{"compound": "In3GaAs4", "space_group": "R3m", "method": "DFT (r2SCAN)", "cell volume per atom [Å³ per atom]": 27.1}
{"compound": "NbZr2N3", "space_group": "P-3m1", "system": "biaxially strained by +2% in the (0001) plane", "method": "PET-MAD-S 1.6 (machine-learned potential)", "cell volume per atom [Å³ per atom]": 12.0}
{"compound": "SnTi2Sr3O9", "space_group": "P-3m1", "method": "DFT (PBE)", "cell volume per atom [Å³ per atom]": 12.8}
{"compound": "HfZrN2", "space_group": "Fdd2", "method": "DFT (PBE)", "cell volume per atom [Å³ per atom]": 12.0}
{"compound": "ordered Hf0.2Zr0.8N", "space_group": "Immm", "method": "DFT (PBEsol)", "cell volume per atom [Å³ per atom]": 11.7}
{"compound": "Ni2EuAs2", "space_group": "I4/mmm", "method": "DFT (PBE)", "cell volume per atom [Å³ per atom]": 17.1}
{"compound": "Mn2CuLiO4", "space_group": "P-1", "system": "biaxially strained by -2.4% in the (001) plane", "method": "DFT (PBE)", "cell volume per atom [Å³ per atom]": 11.5}
{"compound": "Ti4C3N", "space_group": "Pm-3m", "system": "under uniaxial strain of -1.5% in the [001] direction", "method": "DFT (PBEsol)", "cell volume per atom [Å³ per atom]": 9.6}
{"compound": "NiMnCoFe", "space_group": "P4mm", "method": "DFT (PBE)", "cell volume per atom [Å³ per atom]": 11.9}
{"compound": "MoTiN2", "space_group": "Pmma", "method": "MACE-MPA-0 (machine-learned potential)", "cell volume per atom [Å³ per atom]": 10.0}
{"compound": "Hg3SeTe2", "space_group": "C222", "method": "DFT (PBEsol)", "cell volume per atom [Å³ per atom]": 32.7}
{"compound": "HfSn3O8", "space_group": "Fmm2", "system": "at 3 GPa", "method": "DFT (PBEsol)", "cell volume per atom [Å³ per atom]": 28.3}
{"compound": "Sc2AlN3", "space_group": "I-4m2", "method": "DFT (PBEsol)", "cell volume per atom [Å³ per atom]": 12.9}
{"compound": "cubic SnCsI3", "space_group": "Pm-3m", "method": "DFT (PBE)", "cell volume per atom [Å³ per atom]": 51.1, "expt.": "SnCsI3 (Pnma): volume = 43.59 Å³/atom (300 K, diffraction)"}
{"compound": "TiHfSr3O7", "space_group": "I4mm", "system": "under uniaxial strain of -1.5% in the [001] direction", "method": "MACE-MPA-0 (machine-learned potential)", "cell volume per atom [Å³ per atom]": 14.1}
{"compound": "GaInSe3", "space_group": "P63/mmc", "method": "PET-MAD-S 1.6 (machine-learned potential)", "cell volume per atom [Å³ per atom]": 24.9}
{"compound": "AlGaO3", "space_group": "R32", "system": "R32-ordered, unlike-pair fraction 88%", "method": "DFT (PBEsol)", "cell volume per atom [Å³ per atom]": 9.2}
{"compound": "GaTlSeTe", "space_group": "P-6m2", "system": "under uniaxial strain of -1.5% in the [1-100] direction", "method": "PET-OMat-S+D3(BJ) (machine-learned potential)", "cell volume per atom [Å³ per atom]": 29.5}
{"compound": "Y5AlN6", "space_group": "P-6m2", "method": "PET-MAD-S 1.6+D3(BJ) (machine-learned potential)", "cell volume per atom [Å³ per atom]": 16.0}
{"compound": "Li3SbNi2O6", "space_group": "C2/m", "system": "C2/m-ordered, unlike-pair fraction 56%", "method": "DFT (PBE)", "cell volume per atom [Å³ per atom]": 9.7}
{"compound": "W4Ti3", "space_group": "Fmmm", "system": "under uniaxial strain of +0.8% in the [001] direction", "method": "DFT (PBE)", "cell volume per atom [Å³ per atom]": 16.4}
{"compound": "Li5PS4Cl2", "space_group": "Amm2", "system": "+0.75% uniaxial strain along [010]", "method": "DFT (r2SCAN)", "cell volume per atom [Å³ per atom]": 18.5}
{"compound": "monoclinic TaRbO3", "system": "under uniaxial strain of +3.6% in the [010] direction", "method": "PET-OMAD-S (machine-learned potential)", "cell volume per atom [Å³ per atom]": 16.8, "expt.": "unstrained TaRbO3 (C2/m): volume = 16.53 Å³/atom (diffraction)"}
{"compound": "FeScBC", "space_group": "P4mm", "method": "DFT (PBEsol)", "cell volume per atom [Å³ per atom]": 10.6}